Calculated properties

Rb2HgF4 (I4/mmm) was studied in LDA (VWN), where its theoretical bandgap energy equals 1.65 eV.
In the lab, unstrained MgF2 (P42/mnm) shows a band gap of 12.0 eV. rutile magnesium difluoride (-1.2% biaxial strain parallel to (001)) was studied in RPBE, where its theoretical bandgap energy equals 7.50 eV.
Within DFT-r2SCAN, CuAgIn5Sn (P4mm) (under an applied pressure of 1 GPa) is found to have a theoretical bandgap energy of 0.00 eV.
Within SCAN, Ca2SbH (P-6m2) (under an applied pressure of 6 GPa) is found to have a theoretical bandgap energy of 1.61 eV.
When Al2S3 (wurtzite) is measured, the band gap is 4.1 eV (298 K). Within GLLB-SC, Al2S3 (aluminium sulphide) (C2/m) is found to have a theoretical bandgap energy of 3.47 eV.
AlBi2FeO6 (R3) was studied in rSCAN, where its theoretical bandgap energy equals 1.73 eV.
Within DFT (LDA), LaTi2ScO6 (Cm) is found to have a theoretical bandgap energy of 0.00 eV.
Al4AsP3 (P-43m) was studied in DFT-r2SCAN, where its theoretical bandgap energy equals 1.64 eV.
As measured, MgGeN2 (Pna21) has a band gap of 4.28 eV (film, optical transmittance). MgGeN2 (magnesium germanium nitride) (P3m1) was studied in DFT-HSE06, where its theoretical bandgap energy equals 1.45 eV.
Within DFT (LDA), TaO2H (P4/mmm) (at the lattice parameters of TaO2F) is found to have a theoretical bandgap energy of 1.44 eV.
Within DFT (LDA), As8Se3S (P3m1) is found to have a theoretical bandgap energy of 0.00 eV.
Hf2N2O (Cm) (+6.75% shear strain between [010] and [100]) was studied in DFT-PBE, where its theoretical bandgap energy equals 1.88 eV.
SnSi3 (P-4m2) was studied in GW (G0W0@PBE), where its theoretical bandgap energy equals 0.64 eV.
cesium hexaiodostannate(IV) double perovskite (-2% [001] uniaxial strain) was studied in DFT-HSE06, where its theoretical bandgap energy equals 0.94 eV.
When ZrRuSi (P-62m) is measured, the band gap is 0 eV (Fe2P type, a metal, no gap). ZrRuSi (P-62m) was studied in SCAN, where its theoretical bandgap energy equals 0.00 eV.
Measurements on Al0.5Ga1.5O3 (alloy, monoclinic beta, C2/m) find a band gap of 5.15 eV (film, XPS energy loss onset). Within GW (G0W0@PBE), Ga3AlO6 (Cm) (under an applied pressure of 12 GPa) is found to have a theoretical bandgap energy of 5.36 eV.